First-principles data

DFT-r2SCAN predicts that FePd3 (space group I4/mmm) has a shear modulus G of 61.6 GPa, a Young's modulus (Y) of 166 GPa, a Poisson's ratio σ of 0.35, a ρ of 10.8 g/cm^3, a bulk modulus B of 184 GPa and an AU of 1.7. In the lab, FePd3 (atomically ordered cubic (Cu3Au type), Pm-3m) shows a bulk modulus of 183 GPa (high-pressure powder neutron diffraction).
DFT-r2SCAN gives Sc4PdCu2Al (space group R-3m) a shear modulus G of 40.4 GPa, a Young's modulus (Y) of 106 GPa, a Poisson's ratio σ of 0.32, a ρ of 5.12 g/cm^3, a bulk modulus B of 96.4 GPa and an AU of 0.63.
DFT-r2SCAN predicts that Cu3O2(BO3) (space group P21/c) has a shear modulus G of 42.8 GPa, a Young's modulus (Y) of 106 GPa, a Poisson's ratio σ of 0.24, a ρ of 5.18 g/cm^3, a bulk modulus B of 51.3 GPa and an AU of 3.7.
r²SCAN+rVV10 gives Zr5Te8 (space group C2/m) a shear modulus G of 32.2 GPa, a Young's modulus (Y) of 80.1 GPa, a Poisson's ratio σ of 0.24, a ρ of 6.49 g/cm^3, a bulk modulus B of 51.7 GPa and an AU of 0.27.
DFT-r2SCAN predicts that Y6P3TeS2 (space group C2/m) has a shear modulus G of 56.2 GPa, a Young's modulus (Y) of 138 GPa, a Poisson's ratio σ of 0.23, a ρ of 4.83 g/cm^3, a bulk modulus B of 84.9 GPa and an AU of 0.65.
DFT-r2SCAN gives BaRh5P2 (space group Immm) a shear modulus G of 62.5 GPa, a Young's modulus (Y) of 164 GPa, a Poisson's ratio σ of 0.31, a ρ of 9.04 g/cm^3, a bulk modulus B of 144 GPa and an AU of 0.75.
DFT-r2SCAN gives Hf4TaN4 (space group I4/m) a shear modulus G of 158 GPa, a Young's modulus (Y) of 395 GPa, a Poisson's ratio σ of 0.25, a ρ of 14 g/cm^3, a bulk modulus B of 263 GPa and an AU of 0.12.
DFT-r2SCAN gives NdMo6S8 (space group R-3) a shear modulus G of 48.4 GPa, a Young's modulus (Y) of 124 GPa, a Poisson's ratio σ of 0.28, a ρ of 5.82 g/cm^3, a bulk modulus B of 87.9 GPa and an AU of 0.77.